{"compound": "ordered In₀.₂₅Ga₀.₂₅Al₀.₅N", "space_group": "I4̄2m", "method": "MACE-MPA-0 (machine-learned potential)", "average volume per atom [Å³/atom]": 12.0}
{"compound": "ordered RbCl₀.₆Br₀.₄", "space_group": "Immm", "method": "DFT (PBEsol)", "average volume per atom [Å³/atom]": 36.9}
{"compound": "copper stannate", "space_group": "R32", "method": "DFT (PBEsol)", "average volume per atom [Å³/atom]": 11.3}
{"compound": "NbTi₃Si₂Ge₂", "space_group": "Pmmm", "method": "DFT (PBEsol)", "average volume per atom [Å³/atom]": 15.2}
{"compound": "Sc₄Y₃N₇", "space_group": "Cm", "method": "PET-OMat-S (machine-learned potential)", "average volume per atom [Å³/atom]": 13.0}
{"compound": "InGaS2", "space_group": "P-3m1", "method": "PBE+D3(BJ)", "average volume per atom [Å³/atom]": 23.8}
{"compound": "zinc metasilicate", "space_group": "C2/m", "method": "DFT (PBEsol)", "average volume per atom [Å³/atom]": 9.3, "observed": "ZnSiO3 (C2/c): volume = 11.05 Å³/atom (diffraction)"}
{"compound": "PbSnS₂", "space_group": "R3̄m", "method": "DFT (PBEsol)", "average volume per atom [Å³/atom]": 24.7}
{"compound": "Hf2Zr3CN4", "space_group": "R-3m", "system": "-1% biaxial strain in the (0001) plane", "method": "PET-MAD-S 1.6 (machine-learned potential)", "average volume per atom [Å³/atom]": 12.0}
{"compound": "HgCr₂O₅", "space_group": "Cmcm", "method": "PBE+U", "average volume per atom [Å³/atom]": 14.6}
{"compound": "Pd2Ni2SiGe3", "space_group": "Pm", "method": "DFT (PBE)", "average volume per atom [Å³/atom]": 14.8}
{"compound": "InGaO₃", "space_group": "R32", "method": "DFT (LDA)", "average volume per atom [Å³/atom]": 11.0, "observed": "InGaO3 (P63/mmc): volume = 11.42 Å³/atom (diffraction)"}
{"compound": "orthorhombic Cu₃AsS₄", "method": "DFT (PBE)", "average volume per atom [Å³/atom]": 18.7, "observed": "volume = 18.37 Å³/atom (diffraction)"}
{"compound": "Ga₃NAs₂", "space_group": "Imm2", "method": "PBE+D3", "average volume per atom [Å³/atom]": 18.9}
{"compound": "HfCo₃B₂", "space_group": "P6/mmm", "method": "MACE-MPA-0 (machine-learned potential)", "average volume per atom [Å³/atom]": 10.1, "observed": "volume = 10.27 Å³/atom (diffraction)"}
{"compound": "Ge₅C", "space_group": "I4̄m2", "method": "vdW-DF-cx", "average volume per atom [Å³/atom]": 19.6}
{"compound": "H₄CoO₂Cl₂", "space_group": "Immm", "method": "AM05", "remark": "doubtful: the cell's symmetry or starting geometry may have kept it from a lower structure", "average volume per atom [Å³/atom]": 12.6, "observed": "H4CoO2Cl2 (C2/m): volume = 12.24 Å³/atom (298 K, diffraction)"}
{"compound": "ordered Ge₀.₅Si₂.₅N₄", "space_group": "Pm", "system": "+1.5% biaxial strain parallel to (001)", "method": "GFN1-xTB (tight binding)", "average volume per atom [Å³/atom]": 11.8}
{"compound": "Sn₂PbSiO₈", "space_group": "P2", "method": "r2SCAN+rVV10", "average volume per atom [Å³/atom]": 11.1}
{"compound": "modderite (cobalt arsenide)", "method": "DFT (PBEsol)", "average volume per atom [Å³/atom]": 12.9, "observed": "volume = 13.52 Å³/atom (diffraction)"}
{"compound": "ordered W₀.₂₅Mo₀.₇₅", "space_group": "C2/m", "system": "-1% biaxial strain parallel to (010)", "method": "EAM (force field)", "average volume per atom [Å³/atom]": 15.6}
{"compound": "B2 rubidium chloride", "system": "-1% biaxial strain parallel to (110)", "method": "PET-OMat-S (machine-learned potential)", "average volume per atom [Å³/atom]": 31.7, "observed": "unstrained RbCl (Fm-3m): volume = 35.60 Å³/atom (diffraction)"}
{"compound": "cubic barium stannate", "method": "DFT (r2SCAN)", "average volume per atom [Å³/atom]": 14.1, "observed": "volume = 13.87 Å³/atom (diffraction)"}
{"compound": "fluorite IrO2", "space_group": "Fm-3m", "method": "DFT (PBEsol)", "average volume per atom [Å³/atom]": 9.8, "observed": "IrO2 (P42/mnm): volume = 10.68 Å³/atom (diffraction)"}